First-principles data

Compound	Symmetry	Case	measured	Method	Average volume per atom [Å³ per atom]
CuAu-ordered CuInTe2	P-4m2	-	CuInTe2 (I-42d): volume = 29.33 Å³/atom (diffraction)	PBE	31.3
gamma-gallium(II) selenide	R3m	-	GaSe (P63/mmc): volume = 24.24 Å³/atom (diffraction)	vdW-DF-C09	24.4
CoNiSi4	R-3m	-	-	MACE-MPA-0 (machine-learned potential)	13.1
B1 aluminium arsenide	-	-	AlAs (F-43m): volume = 22.67 Å³/atom (diffraction)	PET-MAD-S 1.6 (machine-learned potential)	18.3
anatase (titania)	-	-	volume = 11.35 Å³/atom (298 K, diffraction)	RPBE	11.9
NiSiC	F-43m	-	-	PBEsol	10.4
Mn$_{4}$HgPb	P-6m2	(10-10)-plane biaxial strain: +2.4%	-	SevenNet-0 (machine-learned potential)	18.6
CoCu	Pmm2	-	-	PBEsol	10.8